Simulation summary

1. indium vanadate-V, +1.5% biaxial strain in the (100) plane: DFT-r2SCAN (remark: without LO-TO splitting) highest optical phonon frequency at Γ 819 1/cm [expt.: unstrained InVO4 (Cmcm): highest zone-centre phonon = 918 cm⁻¹ (Raman)]
2. Na2SrSnCl6 (R3): DFT-PBEsol Debye temperature (elastic) 184.1 K